BEEF-vdW predicts that hexagonal close-packed aluminum has a volume per atom of 16.4 Å³/atom. Measurements on Al (Fm-3m) find a volume of 16.60 Å³/atom (diffraction). DFT (PBEsol) predicts that ordered LiGaSe$_{1.5}$Te$_{0.5}$ (C2, No. 5) ((010) plane strained biaxially by -2%) (remark: without LO-TO splitting) has a maximum zone-center phonon frequency (no LO-TO splitting) of 354 cm^-1. HSE03 predicts that SrCa$_{2}$Zr$_{3}$N$_{6}$ (C2/m, No. 12) has a direction-averaged hole mass m$_{h}$ (harmonic mean) of 0.408 m_e, a Hill shear modulus of 126.5 GPa, a polycrystalline Young's modulus (Hill) of 304.8 GPa, a highest zone-center phonon frequency of the computed cell of 619.8 cm^-1, a ΔE$_{mix}$ vs. R-3m CaZrN$_{2}$ and R-3m SrZrN$_{2}$ of 13.83 meV/atom and an isotropic Poisson ratio (VRH) of 0.204. BEEF-vdW predicts that CsSrH2F (P4/mmm) (at 1 GPa) (remark: without LO-TO splitting) has a maximum zone-center phonon frequency (no LO-TO splitting) of 1023 cm^-1. hybrid DFT (HSE06) gives Ga$_{2}$AlP$_{2}$As (P3m1, No. 156) ((0001)-plane biaxial strain: +3.6%, cell clamped out of plane) a calculated minimum direct band gap of 1.689 eV. DFT (r2SCAN) gives OsP4 (C2221) an E$_{form}$ of -0.43 eV atom⁻¹. MS1 gives ScTiFe$_{4}$ (F-43m, No. 216) (remark: doubtful) an E$_{form}$ of -0.24 eV atom⁻¹. PET-OMAD-S (machine-learned potential) gives SrCaAg2 (P4/mmm) an E$_{form}$ of -0.25 eV atom⁻¹.